First-principles data

With SevenNet-0 (machine-learned potential), we obtain for HfMoTi2O8 [Cmm2] (remark: without LO-TO splitting) a top optical phonon of 732 cm⁻¹.

With PET-OMat-S (machine-learned potential), we obtain for the hafnium titanium osmium arsenide HfTiOs2As2 [No. 38] (remark: without LO-TO splitting) a top optical phonon of 289 cm⁻¹.

Calculations on Ni2PAs [P-6m2] with PET-OMAD-S (machine-learned potential) (remark: without LO-TO splitting) yield a top optical phonon of 324 cm⁻¹.

Calculations on LiF (lithium fluoride) (biaxially strained by -0.5% in the (001) plane) with RPBE+D3 (remark: without LO-TO splitting) yield a top optical phonon of 264 cm⁻¹. As measured, unstrained LiF (Fm-3m) has a highest zone-centre phonon of 305.2 cm⁻¹.

Calculations on MgAg2 [Immm] with DFT (LDA) (remark: without LO-TO splitting) yield a top optical phonon of 238 cm⁻¹.

With DFT (PBEsol), we obtain for YH3O3 [No. 173] (remark: without LO-TO splitting) a top optical phonon of 3600 cm⁻¹.

With SevenNet-0 (machine-learned potential), we obtain for Ga2AlAs2Sb [No. 156] (remark: without LO-TO splitting) a top optical phonon of 281 cm⁻¹.

Calculations on CuPt-ordered In0.5Ga0.5P with PBE+D3(BJ) (remark: without LO-TO splitting) yield a top optical phonon of 354 cm⁻¹. Experiment gives In0.5Ga0.5P (alloy, F-43m) a highest zone-centre phonon of 372 cm⁻¹ (infrared transmission).